{"formula": "BaSr2MgSi2O8", "sg": "P-3m1, trigonal", "case": "In substituting for Si, 1 in 6", "xc": "DFT (PBEsol)", "total spin magnetic moment of the cell [Bohr magnetons]": 1, "maximum spin magnetic moment on a single atom [Bohr magnetons]": 0.456}
{"formula": "Au4GaSnSb2", "sg": "I4/mmm, tetragonal", "case": "(100) facet, 8.4 Å film", "xc": "DFT (r2SCAN)", "calculated band gap [eV]": 0.00}
{"formula": "Ga2Al2As3Sb", "sg": "P3m1", "case": "Be substituting for Al (site 2 of 2), 1 in 8", "xc": "DFT (r2SCAN)", "length of lattice vector a [Å]": 4.042, "c-axis length [Å]": 13.47, "mean distance between the dopant and its 4 nearest neighbours [Å]": 2.330, "relative change in volume per atom [%]": -1.917}
{"formula": "Sn5Ge5Si2", "sg": "Cm", "case": "neutral Si vacancy (site 2 of 2), 36-atom cell, from the pure elements", "xc": "r2SCAN+SOC", "remark": "doubtful: it includes the strain energy of another functional's geometry", "ΔE_f [eV]": 1.07}
{"formula": "Co3Ga", "case": "(100) film, about 7 Å thick, with In for the outermost Ga", "xc": "PBEsol+DMFT", "largest lasting magnetic moment of any d shell in the paramagnetic regime [Bohr magnetons]": 1.232, "highest instantaneous on-site magnetic moment of the d electrons [Bohr magnetons]": 1.733, "quasiparticle mass enhancement": 2.697}
{"formula": "BeSnPBi", "sg": "Cc", "xc": "AM05", "average DOS within approximately ±0.4 eV of the Fermi level [states/eV per atom]": 0.071}
{"formula": "Be2ZnTe3", "sg": "Cc, monoclinic", "case": "(010) facet, 18.3 Å film", "xc": "hybrid DFT (HSE06)", "calculated band gap [eV]": 2.52}
{"formula": "L10 NiFe", "sg": "P4/mmm, tetragonal", "measured": "NiFe (alloy, Fm-3m): ordered moment 2.6 μB (for Fe, neutron diffuse scattering)", "xc": "DFT (PBEsol)", "average DOS within approximately ±0.4 eV of the Fermi level [states/eV per atom]": 0.834, "DOS spin polarization near E_F [%]": -20.13, "maximum spin magnetic moment on a single atom [Bohr magnetons]": 2.556}
{"formula": "Mg4GaSn5", "sg": "P4/mmm", "case": "(110) surface, 9.4 Å film", "xc": "HISS", "electron work function [eV]": 4.03}
{"formula": "Hf4TiN4", "sg": "I4/m, tetragonal", "case": "(001) facet, 6.8 Å film", "xc": "TM", "remark": "doubtful: it includes the strain energy of another functional's geometry", "specific surface energy [J m⁻²]": 1.89}
{"formula": "ramsdellite TiO2", "sg": "Pnma", "measured": "TiO2 (TiO2(B)): band gap 3.0 eV (n-type)", "xc": "revPBE0", "calculated band gap [eV]": 4.86}
{"formula": "Mg3Y3PdGa2", "sg": "P31m, trigonal", "case": "neutral native Y interstitial, 27-atom cell, from the pure elements", "xc": "r2SCAN+SOC", "remark": "doubtful: it includes the strain energy of another functional's geometry", "ΔE_f [eV]": 2.85}
{"formula": "Ru2Pt3", "sg": "R-3m", "case": "(10-11) surface, 9.4 Å film", "xc": "optB88-vdW", "remark": "doubtful: it includes the strain energy of another functional's geometry", "specific surface energy [J m⁻²]": 2.55}
{"formula": "Li2TlAsS4", "sg": "I-42m, tetragonal", "xc": "SevenNet-0 (machine-learned potential)", "remark": "doubtful: it relaxed to a cell whose proportions differ from the given one's by over 8%", "B_0 [GPa]": 22}
{"formula": "Mn4CrSe8", "sg": "R-3m", "case": "Co substituting for Mn (site 1 of 2), 1 in 8", "xc": "DFT (r2SCAN)", "substitution energy [eV]": 1.64}
{"formula": "YScO3", "sg": "Pnma", "case": "Cd substituting for Sc, 1 in 8", "xc": "DFT (r2SCAN)", "length of lattice vector a [Å]": 5.736, "b-axis length [Å]": 7.956, "c-axis length [Å]": 5.427, "mean distance between the dopant and its 6 nearest neighbours [Å]": 2.199, "relative change in volume per atom [%]": 1.104}
{"formula": "Ti6Pt7Al16", "sg": "Fm-3m, cubic", "case": "Hf substituting for Ti, 1 in 6", "xc": "r2SCAN+SOC", "remark": "doubtful: it includes the strain energy of another functional's geometry", "substitution energy [eV]": -0.30}
{"formula": "ScInAl2N4", "sg": "C2/m, monoclinic", "xc": "hybrid DFT (HSE06)", "calculated band gap [eV]": 3.20}
{"formula": "wurtzite gallium monophosphide", "case": "Br substituting for P, 1 in 18", "xc": "DFT (PBEsol)", "substitution energy [eV]": 2.03}
{"formula": "HfNb2Se6", "sg": "C2/m, monoclinic", "xc": "rVV10", "remark": "without LO-TO splitting", "highest phonon wavenumber at q = 0 (without LO–TO splitting) [cm-1]": 265}
{"formula": "Pt3Pd7", "sg": "C2/m", "case": "(100) surface, 13.7 Å film", "xc": "PET-OMat-S (machine-learned potential)", "specific surface energy [J m⁻²]": 1.74}
{"formula": "Ba4B2N4O", "sg": "Cmce, orthorhombic", "case": "Al substituting for B, 1 in 8", "xc": "DFT (PBEsol)", "remark": "doubtful: the cell isn't fully relaxed", "substitution energy [eV]": 3.36}
{"formula": "Cu8In", "sg": "I4/mmm", "case": "(100) surface, 7.8 Å film", "xc": "DFT-LDA", "calculated band gap [eV]": 0.00}
{"formula": "Hf3NbC2Si2", "sg": "P3m1", "xc": "DFT (r2SCAN)", "average DOS within approximately ±0.2 eV of the Fermi level [states/eV per atom]": 0.446}